Simulation summary

## ordered In0.4Ga0.2Al0.4Sb (I-4m2)
AM05 results
calculated electronic band gap: 0.24 eV

## PdCu4 (I4/m), +1.5% uniaxial strain along [001]
HSE12s results
calculated electronic band gap: 0.00 eV

## Sr3Ti2SnO9 (P-3m1)
CAM-B3LYP results
calculated electronic band gap: 7.34 eV

## Nb2TaSe6H3 (Cm)
PBEsol+DMFT results
calculated electronic band gap: 1.49 eV

## cubic BaZrO3 (Pm-3m), -1% uniaxial strain along [001]
QSGW results
calculated electronic band gap: 5.59 eV
experiment: unstrained BaZrO3 (perovskite, Pm-3m): band gap 5.0 eV (powder, optical spectroscopy)

## MgCdZn2Se4 (I-42m)
HSE06 results
calculated electronic band gap: 2.40 eV

## Ti3TaC2N2 (I4/mmm)
r2SCAN+D3(BJ) results
calculated electronic band gap: 0.00 eV

## ordered Ga0.625Al0.375N (P3m1)
DD-RSH-CAM results
calculated electronic band gap: 4.44 eV

## SiC3O8 (C2)
TM results
calculated electronic band gap: 6.88 eV

## SrBrCl (P4/nmm), periodic 1/1 multilayer
DD-r2SCANH results
calculated electronic band gap: 6.83 eV

## InSb3STeSe4 (Cm)
r2SCAN+D3(BJ)-ATM results
calculated electronic band gap: 0.59 eV

## TaSr2NO3 (Cmcm), (010) in-plane biaxial strain of -2.4%
HSE06 results
calculated electronic band gap: 1.84 eV

## ordered Ga0.2Al0.8N (I4/m), uniaxial strain ∥ [001]: +0.5%
GW (G0W0 from r2SCAN) results
calculated electronic band gap: 5.16 eV

## ordered GaSe0.5S0.5 (R3m), uniaxial strain ∥ [1-100]: +0.5%
HSE06+D3(BJ) results
calculated electronic band gap: 1.82 eV

## stannite ZnAg2SiSe4
PBEsol results
calculated electronic band gap: 0.34 eV

## ordered LiMg0.5Cd0.5P (P-4m2)
revTPSS results
calculated electronic band gap: 1.37 eV